Simulation summary

ordered Al0.5In0.5P (P-4m2) by PBEsol → average volume per atom 23 Å³ per atom
3C-SiC (F-43m), at 9 GPa by PET-OMat-S (machine-learned potential) → average volume per atom 10 Å³ per atom [measured: SiC (F-43m) at ambient pressure: volume 10.35 Å³/atom (diffraction)]
intermetallic LaIn3 (Pm-3m), uniaxial strain ∥ [110]: +1.5% by PBEsol → average volume per atom 26 Å³ per atom
hcp scandium, pressurized to 3 GPa by r2SCAN → average volume per atom 24 Å³ per atom [measured: Sc (P63/mmc) at ambient pressure: volume 24.81 Å³/atom (diffraction)]
intermetallic CsAu2 (P6/mmm) by RPBE → average volume per atom 37 Å³ per atom
Li3Ga2 (R-3m) by MACE-MPA-0 (machine-learned potential) → average volume per atom 15 Å³ per atom [measured: volume 15.30 Å³/atom (diffraction)]
potassium cuprate(III) (C2/m) by PET-OMAD-S (machine-learned potential) → average volume per atom 15 Å³ per atom [measured: KCuO2 (Cmcm): volume 17.39 Å³/atom (diffraction)]
hexagonal diamond Si (P63/mmc) by r2SCAN → average volume per atom 20 Å³ per atom [measured: Si (Fd-3m): volume 20.02 Å³/atom (298 K, diffraction)]